[r2SCAN+U] monoclinic NiMn₂F₆ [P2/m]: volume = 13.0 Å³ per atom
[r2SCAN+rVV10] cubic KSrNbTcO₆ [F4̄3m]: volume = 12.5 Å³ per atom
[PBE] alpha-LiMgP: volume = 18.1 Å³ per atom
[r²SCAN] Ta2MoRh [Fm-3m]: volume = 16.2 Å³ per atom
[r²SCAN] orthorhombic PrMg₅Pt₄ [Amm2]: volume = 19.4 Å³ per atom
[r2SCAN+D4] triclinic Pt₅C₂O₂Cl₁₀ [P1]: volume = 22.9 Å³ per atom
[PBE] KCu2CrCl6 [R-3]: volume = 26.0 Å³ per atom
[r²SCAN] orthorhombic Sr₂Mn₂As₂O [Pccm]: volume = 22.9 Å³ per atom
[r2SCAN+rVV10] LiSrCl3 [P63/m]: volume = 21.5 Å³ per atom
[r2SCAN+D4] SbTe4SI3 [P21/m]: volume = 36.0 Å³ per atom
[r2SCANh] orthorhombic Ge₂ON₂ [Cmc2₁]: volume = 13.7 Å³ per atom; vs measured: volume 13.68 Å³/atom (diffraction)
[PBE] ζ-V₄C₃: volume = 9.8 Å³ per atom
[r2SCAN+D4] triclinic Ag₂PS₃ [P1̄]: volume = 21.6 Å³ per atom; vs measured: Ag2PS3 (P212121): volume 20.21 Å³/atom (diffraction)
[r²SCAN] tetragonal CuZn [I4₁/amd]: volume = 12.5 Å³ per atom; vs measured: CuZn (Pm-3m): volume 12.77 Å³/atom (diffraction)
[r2SCAN+D4] triclinic C₆H₄O₄S₂ [P1]: volume = 12.1 Å³ per atom
[r²SCAN] α-quartz BeF₂: volume = 10.8 Å³ per atom; vs measured: volume 11.21 Å³/atom (100 K, diffraction)
[r²SCAN] Rb2Sr4PbBi2 [P-3m1]: volume = 46.8 Å³ per atom
[PBE] Sc5NiSi4 [Cmcm]: volume = 18.1 Å³ per atom
[r²SCAN] rhombohedral Li₇MgN₃ [R3̄m]: volume = 8.9 Å³ per atom
[r²SCAN] orthorhombic Mg₂VN₃ [Cmcm]: volume = 11.2 Å³ per atom
[r²SCAN] triclinic Cs₂Li₂PbO₄ [P1̄]: volume = 19.7 Å³ per atom
[PBE] tetragonal Dy₂AlGe₂ [P4/mbm]: volume = 21.2 Å³ per atom; vs measured: volume 21.14 Å³/atom (295 K, diffraction)
[r²SCAN] tetragonal ZrGeSi [I4₁/amd]: volume = 17.5 Å³ per atom
[r2SCAN+D4] triclinic (N₃S₄)(HSO₄) [P1]: volume = 15.8 Å³ per atom
[r2SCAN+rVV10] orthorhombic ThCl₂F₂ [Cmcm]: volume = 19.1 Å³ per atom
[r2SCAN+rVV10] orthorhombic Ca₃InSb₃ [Pnma]: volume = 30.5 Å³ per atom
[PBE] TiTaP [P-62m]: volume = 15.4 Å³ per atom
[vdW-DF3-opt2] rhombohedral GeAs₂Te₄ [R3m]: volume = 27.9 Å³ per atom
[r2SCAN+rVV10] orthorhombic LiCu₃TiS₄ [Fmm2]: volume = 17.6 Å³ per atom
[r²SCAN] AuBF4 [Cmcm]: volume = 15.2 Å³ per atom
[r2SCAN+rVV10] orthorhombic BaZnCl₄ [Pnna]: volume = 27.9 Å³ per atom; vs measured: BaZnCl4 (Pbcn): volume 28.37 Å³/atom (diffraction)
[r2SCANh] triclinic LiLu₅Ti₂O₁₂ [P1̄]: volume = 11.4 Å³ per atom